{"formula": "CdPbZr6", "sg": "P4/nmm", "case": "2 + 2 superlattice", "xc": "BLYP", "remark": "doubtful: it includes the strain energy of another functional's geometry", "formation energy [eV per atom]": -0.05}
{"formula": "Ga6N3P2As", "sg": "Pm", "xc": "WC", "remark": "doubtful: it includes the strain energy of another functional's geometry", "formation energy [eV per atom]": -0.34}
{"formula": "LaAgO2", "sg": "P2/c", "xc": "PBEsol+D3(BJ)", "remark": "doubtful: it includes the strain energy of another functional's geometry", "formation energy [eV per atom]": -2.20}
{"formula": "Y2CdAg", "sg": "Fm-3m", "xc": "r2SCAN", "formation energy [eV per atom]": -0.37}
{"formula": "ordered NbSe0.5S0.5", "sg": "Pmm2", "case": "2/2 superlattice", "xc": "SOGGA", "formation energy [eV per atom]": -0.90}
{"formula": "NbCoNi4", "sg": "F-43m", "xc": "PBEsol", "formation energy [eV per atom]": -0.15}
{"formula": "Pd3In", "sg": "Pm-3m", "xc": "HSE06", "formation energy [eV per atom]": -0.61, "experiment": "Pd3In (I4/mmm): formation enthalpy -212.6 kJ/mol (powder, 320 K, liquid-tin solution calorimetry)"}
{"formula": "SrPb2", "sg": "P-3m1", "xc": "LDA", "formation energy [eV per atom]": -0.45}
{"formula": "Mg4Ru2CuAg", "sg": "P4/mmm", "case": "3 + 3 superlattice", "xc": "PBEsol", "formation energy [eV per atom]": 0.01}
{"formula": "Ti8VMo", "sg": "P4/n", "case": "2/2 superlattice", "xc": "r2SCAN", "formation energy [eV per atom]": 0.03}
{"formula": "NbMo5", "sg": "C2/m", "xc": "vdW-DF3-opt2", "remark": "doubtful: it includes the strain energy of another functional's geometry", "formation energy [eV per atom]": -0.06}
{"formula": "IrCo4", "sg": "I4/m", "xc": "PBEsol", "formation energy [eV per atom]": 0.04}